Calculated properties

SevenNet-l3i5 (machine-learned potential) predicts that trigonal TaSiC<sub>2</sub> (space group P3m1) (remark: without LO-TO splitting) has a highest-frequency Γ mode without LO–TO splitting of 836 1/cm. revPBE gives rhombohedral SrHfP<sub>2</sub> (space group R-3m) (under 1.5 GPa pressure) an atomic volume of 22.8 Å³/atom. optB86b-vdW gives δ2-MoN (under 7.5 GPa pressure) an atomic volume of 9.8 Å³/atom. Experiment gives MoN (P63mc) at ambient pressure a volume of 10.01 Å³/atom (diffraction). rVV10 gives CdSnO2 (space group P-6m2) a heat of formation of -1.15 eV/atom. PBEsol gives hexagonal Rb<sub>2</sub>S (space group P6<sub>3</sub>/mmc) (cell parameters taken from K<sub>2</sub>S) (remark: doubtful) a static relative permittivity of 13.6. PBE gives tetragonal Ge<sub>5</sub>S<sub>3</sub>Te<sub>2</sub> (space group I4/mmm) a heat of formation of -0.12 eV/atom. MACE-MPA-0 (machine-learned potential) gives trigonal PdTe<sub>2</sub> (space group P-3m1) (+2% [1-100] uniaxial strain) an energy relative to the unstrained structure of 1.903 meV atom⁻¹ and a tension-positive uniaxial stress of 1.222 GPa. PET-OMat-S+D3(BJ) (machine-learned potential) predicts that trigonal W<sub>2</sub>MoS<sub>4</sub>Se<sub>2</sub> (space group P3m1) (-2% [0001] uniaxial strain) has an atomic volume of 18.0 Å³/atom. PBEsol gives tetragonal NaO (space group P4<sub>2</sub>/mmc) (remark: doubtful: the k-mesh, or the interpolation on it, may be too coarse) a mean density of states in a window of roughly ±0.2 eV centred on E<sub>F</sub> of 0.713 states/eV per atom and an average Fermi velocity of 2.295 10⁵ m/s. PBEsol+D3 predicts that tetragonal Cd<sub>5</sub>S<sub>2</sub>Se<sub>2</sub>Te (space group I-4m2) (under 2 GPa pressure) has a theoretical band gap of 0.43 eV. PW91 gives CaCr2PAs (space group I4mm) a mean density of states in a window of roughly ±0.2 eV centred on E<sub>F</sub> of 0.893 states/eV per atom, a near-E<sub>F</sub> spin polarization of 30.26 % and a largest local magnetic moment (spin contribution) of 1.210 μ_B. LDA gives monoclinic Sc<sub>2</sub>GeSiO<sub>7</sub> (space group Cm) (cell parameters taken from In<sub>2</sub>GeSiO<sub>7</sub>) a theoretical E<sub>g</sub>^dir of 4.374 eV. r2SCAN+rVV10 gives trigonal Cr<sub>2</sub>WMoN<sub>4</sub> (space group P3m1) (ordered P3m1 structure with 4% unlike-atom pairs) a mean density of states in a window of roughly ±0.4 eV centred on E<sub>F</sub> of 0.576 states/eV per atom. PBEsol predicts that orthorhombic SnPbGe<sub>2</sub> (space group Pmm2) has a heat of formation of 0.22 eV/atom. rev-vdW-DF2 gives tetragonal H<sub>2</sub>O (space group P4<sub>2</sub>nm) (+1.2% [001] uniaxial strain) a harmonic mean of the directional hole effective masses of 2.347 m0, an energy relative to the unstrained structure of 0.019 meV atom⁻¹ and a tension-positive uniaxial stress of 0.274 GPa. PBEsol predicts that ThTi2O6 (space group C2/m) (+3% uniaxial strain along [001], other dimensions held) (remark: doubtful) has an average electron effective mass of 1.73 m0. PBEsol gives rhombohedral In<sub>3</sub>Ga<sub>2</sub>Sb<sub>5</sub> (space group R3m) (+1.5% isotropic strain within the (0001) plane) (remark: doubtful) a mean density of states in a window of roughly ±0.2 eV centred on E<sub>F</sub> of 0.041 states/eV per atom. PBE gives trigonal Ga<sub>4</sub>PAs<sub>3</sub> (space group P3m1) (under 3 GPa pressure) an a-axis lattice constant of 3.951 Å, a unit-cell parameter c of 13.03 Å, a density of 5.039 g/cm3, an average nearest-neighbor distance ⟨d<sub>NN</sub>⟩ of 2.413 Å, a shortest bond length from Ga to its first coordination sphere of 2.367 Å and a distance from Ga to its farthest first-shell neighbor of 2.461 Å. r²SCAN gives triclinic CdHg<sub>5</sub>S<sub>6</sub> (space group P1) a density of 7.359 g/cm3, an average nearest-neighbor distance ⟨d<sub>NN</sub>⟩ of 2.394 Å, an a-axis lattice constant of 4.150 Å, a b of 7.388 Å, a unit-cell parameter c of 10.28 Å and an average nearest-neighbor distance at the 4-coordinate S site of 2.757 Å. PBE predicts that CdMnSe2 (space group I41/amd) has a heat of formation of -0.42 eV/atom. optB88-vdW predicts that rhombohedral HfNb<sub>2</sub>TiC<sub>4</sub> (space group R3m) has a mean density of states in a window of roughly ±0.2 eV centred on E<sub>F</sub> of 0.316 states/eV per atom. SevenNet-l3i5 (machine-learned potential) predicts that trigonal Hg<sub>2</sub>GaAlO<sub>4</sub> (space group P-3m1) has a heat of formation of -1.46 eV/atom. HSE06@PBE gives monoclinic InGaAlP<sub>3</sub> (space group Cm) (-0.75% isotropic strain within the (100) plane) a theoretical band gap of 2.14 eV. PBEsol predicts that zinc-blende CdTe (space group F-43m) has a density of 5.812 g/cm3, an average nearest-neighbor distance ⟨d<sub>NN</sub>⟩ of 2.813 Å, an a-axis lattice constant of 6.497 Å and an average nearest-neighbor distance at the 4-coordinate Cd site of 2.813 Å. Measurements on it find a density of 5.85 g/cm³ (cubic) and a = 6.48 Å (zincblende, 300 K). PBEsol gives monoclinic Na<sub>3</sub>BS<sub>3</sub> (space group C2/c) ([001], [010] shear strain component = +4.5%) a lowest ω<sub>opt</sub>(Γ) (< 0 if imaginary) of 24.72 1/cm, an orientationally averaged electronic relative permittivity ε<sub>r</sub>,∞ of 3.811 and a n<sub>∞</sub> (orientational average) of 1.952. r²SCAN predicts that VGe3 (space group Pm-3n) (remark: doubtful) has a near-E<sub>F</sub> spin polarization of -12.00 %. PBE predicts that tetragonal MnFeNi<sub>6</sub> (space group P4/mmm) (-0.8% isotropic strain within the (001) plane) has an out-of-plane strain normal to (001) of 0.860 %. PET-OMat-S (machine-learned potential) gives TaCuBr2F (space group Pmmm) a lowest ω<sub>opt</sub>(Γ) (< 0 if imaginary) of -33.49 1/cm. PBEsol predicts that rutile HfO<sub>2</sub> has a Hill shear modulus of 106.6 GPa, a modulus of elasticity (Hill average) of 276.9 GPa, an energy difference ΔE with respect to the fluorite structure of -13.00 meV atom⁻¹ and a ν (Hill average) of 0.298. Experimentally, HfO2 (P21/c) has a shear modulus of 109.2 GPa (powder, sonic resonance at room temperature). Experimentally, HfO2 (monoclinic, P21/c) has a Young's modulus of 240 GPa (298 K). Experimentally, HfO2 (phase not stated) has a Poisson's ratio of 0.2. GW (G₀W₀@PBE) gives orthorhombic Ta<sub>2</sub>O<sub>5</sub> (space group Cmmm) (P2/m starting geometry) a theoretical band gap of 3.41 eV. When Ta2O5 (phase not stated) is measured, the band gap is 4.2 eV (300 K). PW91 gives TiNbRh4Al2 (space group Pmm2) a mean density of states in a window of roughly ±0.2 eV centred on E<sub>F</sub> of 0.718 states/eV per atom. PBE+D3(BJ) gives trigonal In<sub>4</sub>Ga<sub>4</sub>SSe<sub>7</sub> (space group P3m1) an average electron effective mass of 0.09 m0.